Calculated properties

At the revTPSS level, Cs₂Hg₃I₈ [Cm] (remark: it relaxed far from the starting structure) shows an enthalpy of formation of -0.74 eV atom⁻¹.
At the rev-vdW-DF2 level, Rb₂CO₃ (rubidium carbonate) [P2₁/c] shows an enthalpy of formation of -1.86 eV atom⁻¹. When it is measured, the formation enthalpy is -273.22 kcal/mol (298 K).
According to r2SCAN, Mg3Sb2 [P-3m1] has an enthalpy of formation of -0.50 eV atom⁻¹. As measured, it has a formation enthalpy of -313 kJ/mol (trigonal, 298 K).
According to PET-MAD (a learned potential that was trained on r2SCAN), at its own relaxed structure and not DFT's, WCl6 [R-3] has an enthalpy of formation of -1.05 eV atom⁻¹. As measured, WCl6 (R-3) has a formation enthalpy of -593.7 kJ/mol, or -0.879 eV/atom (298.15 K).
At the PBE+D3 level, filled skutterudite CeOs₄P₁₂ shows an enthalpy of formation of -0.72 eV atom⁻¹.
At the PBE level, Co2FeGa [Fm-3m] shows an enthalpy of formation of -0.22 eV atom⁻¹. Experimentally, it has a formation enthalpy of -103.2 kJ/mol (powder, 298 K, high-temperature direct synthesis calorimetry).
At the B3LYP level, Dy₃Ga₅O₁₂ (dysprosium gallium garnet) [Ia3̄d] shows an enthalpy of formation of -2.77 eV atom⁻¹.
According to PBE, KFeO2 [Pbca] has an enthalpy of formation of -1.53 eV atom⁻¹. When it is measured, the formation enthalpy is -691 kJ/mol, or -1.79 eV/atom (298 K, thermochemical tables).
At the PBEsol level, L12 LuPt₃ shows an enthalpy of formation of -1.03 eV atom⁻¹.
According to optB86b-vdW, eta-AuSn₄ [Ccce] has an enthalpy of formation of -0.09 eV atom⁻¹. Measurements on AuSn4 (phase not stated) find a formation enthalpy of -9.25 kcal/mol, or -0.0802 eV/atom (298.15 K).
According to rVV10, CuAl2-type diiron boride has an enthalpy of formation of -0.26 eV atom⁻¹. In experiments on it, the formation enthalpy is -71.2 kJ/mol (tetragonal).
At the vdW-DF2 level, ICl (iodine monochloride) [P2₁/c] shows an enthalpy of formation of -0.25 eV atom⁻¹. In experiments on it, the formation enthalpy is -0.182 eV/atom (298 K).
At the B3LYP level, EuMnO3 [Pnma] shows an enthalpy of formation of -2.63 eV atom⁻¹.
At the SCAN level, delta-Er2S3 [P21/m] shows an enthalpy of formation of -2.35 eV atom⁻¹.
At the PBE level, antifluorite potassium sulfide shows an enthalpy of formation of -1.08 eV atom⁻¹. In the lab, it shows a formation enthalpy of -91 kcal/mol (298 K).
At the r2SCAN+rVV10 level, Ba₄Ga₄SnSe₁₂ [P4̄2₁c] shows an enthalpy of formation of -1.40 eV atom⁻¹.
At the RPBE level, BaFe₂Se₃ [Pnma] shows an enthalpy of formation of -0.85 eV atom⁻¹.
According to optB86b-vdW, orthorhombic yttrium fluoride has an enthalpy of formation of -4.31 eV atom⁻¹. In experiments on YF3 (Pnma), the formation enthalpy is -1718 kJ/mol (at 298 K).
At the MS2 level, filled skutterudite CeFe4P12 [Im-3] shows an enthalpy of formation of -0.63 eV atom⁻¹.
According to MS2, pyrite-type ruthenium disulfide has an enthalpy of formation of -0.65 eV atom⁻¹. Experiment gives it a formation enthalpy of -47 kcal/mol (298 K).
According to rev-vdW-DF2, L12 ScPt₃ has an enthalpy of formation of -1.08 eV atom⁻¹. In experiments on it, the formation enthalpy is -380 kJ/mol, or -0.98 eV/atom.
According to revTPSS, YTe₃ (yttrium tritelluride) [Cmcm] has an enthalpy of formation of -1.02 eV atom⁻¹.
According to r2SCAN+D3, Tl₂Hg₃S₄ [C2/c] has an enthalpy of formation of -0.32 eV atom⁻¹.
According to PBE, LaTi₂Al₂₀ [Fd3̄m] has an enthalpy of formation of -0.24 eV atom⁻¹.